| Crystal | Symmetry | Case | Functional | Calculated direct gap E_g,dir [eV] | measured |
|---|---|---|---|---|---|
| ordered PbS0.5Se0.25Te0.25 | I-42m, no. 121 | - | HSE06 | 1.080 | - |
| ordered Zr0.5Ti0.5O2 | P-421m, no. 113 | [001] axis strained by +2%, remaining dimensions unchanged | GGA-PBEsol | 2.347 | unstrained Zr0.5Ti0.5O2 (alloy, Pbcn): band gap 3.65 eV (diffuse reflectance at room temperature) |